Simulation summary

Q: What does DFT (PBEsol) give for the 4H-Ge (0001) surface (H-passivated thin film, t = 13.3 Å)?
A: The electron affinity χ is 4.04 eV.

Q: What does PBE+D3(BJ) give for hcp Al (P6_3/mmc, #194)?
A: The electronic DOS in a window of about ±0.4 eV centered on the Fermi energy is 0.401 states/eV per atom.

Task: estimate the DFT (PBEsol) result for a boron-for-silicon substitution (BSi) (site 1 of 2) in HfSnSi2O8 (I-4m2, #119) (1 of 6 replaced).
Answer: a-axis lattice constant 6.541 Å, c lattice constant 5.935 Å, average of the 4 shortest interatomic distances from the doping site 1.494 Å and relative change in volume per atom -1.308 %

Task: estimate the r2SCAN+rVV10 result for Ga3PSb2 (P3m1, #156).
Answer: electronic DOS in a window of about ±0.4 eV centered on the Fermi energy 0.042 states/eV per atom

Q: What does RPBE give for the ordered NiSi0.5Ge0.5 (010) surface (Pmc2_1, #26) (11.5 Å slab) (remark: doubtful: it includes the strain energy of another functional's geometry)?
A: The specific surface energy is 1.70 J m-2.

Task: estimate the DFT (r2SCAN) result for the neutral oxygen vacancy (VO) (site 2 of 6) in MgZn5O6 (P3m1, #156) (cell size N_atoms = 36).
Answer: calculated max. energy gap near EF 1.774 eV and calculated highest occupied to lowest unoccupied eigenvalue gap 1.774 eV

Task: estimate the r2SCAN+D3(BJ) result for a gallium-for-mercury substitution (GaHg) (site 2 of 2) in ordered Cd0.25Hg0.75Se (P-42m, #111) (doped at 1 in 12, biaxially strained by -0.5% in the (001) plane) (remark: doubtful: it includes the strain energy of another functional's geometry).
Answer: substitution energy E_sub -0.57 eV

Task: estimate the hybrid DFT (HSE06) result for the ordered Na0.5Li2.5P (11-20) surface (P3m1, #156) (6.5 Å slab).
Answer: calculated minimum direct energy gap 1.549 eV

Q: What does PBE+D3(BJ) give for the Ga2InPAs2 (100) surface (I-4m2, #119) (8.1 Å slab)?
A: The electron affinity χ is 3.88 eV.

Q: What does SevenNet-0 (machine-learned potential) give for VO2(R) (remark: doubtful: it relaxed to a cell whose proportions differ from the given one's by over 8%)?
A: The volume per atom is 10.3 Å^3/atom.
Experiment gives it a volume of 9.77 Å³/atom (diffraction).

Task: estimate the rev-vdW-DF2 result for WMo3Se2Te6 (Pm, #6).
Answer: a-axis lattice constant 6.015 Å, cell length b 3.477 Å, c lattice constant 13.89 Å, density 7.974 g cm⁻³, nearest-neighbor distance averaged over all atoms 2.639 Å and β (conventional cell) 90.02 degrees

Q: What does LAK give for the SnGe2S3 (11-20) surface (P3m1, #156) (3.8 Å slab)?
A: The calculated minimum direct energy gap is 1.726 eV.

Q: What does DFT (PBEsol) give for the CuSe2 (010) surface (Pnnm, #58) (12.2 Å slab)?
A: The nearest-neighbor distance averaged over all atoms is 2.410 Å, the film thickness (nucleus to nucleus) is 10.81 Å and the minimum interatomic distance is 2.371 Å.

Task: estimate the DFT (PBE) result for an arsenic-for-sulfur substitution (AsS) (site 2 of 2) in ordered PbS0.75Se0.25 (R-3m, #166) (1 of 12 replaced).
Answer: a-axis lattice constant 4.274 Å, c lattice constant 42.11 Å, average of the 6 shortest interatomic distances from the doping site 2.986 Å and relative change in volume per atom -0.252 %

Task: estimate the DFT (PBE) result for a sheet of Ta3SeS5 (remark: doubtful: it includes the strain energy of another functional's geometry).
Answer: alloy formation energy referenced to the corresponding TaS2 and TaSe2 sheets -0.238 meV/atom

Q: What does r2SCAN+D3(BJ) give for ZrSn2S6 (C2/m, #12)?
A: The directional harmonic mean hole mass ⟨1/mh*⟩⁻¹ is 0.749 m_0.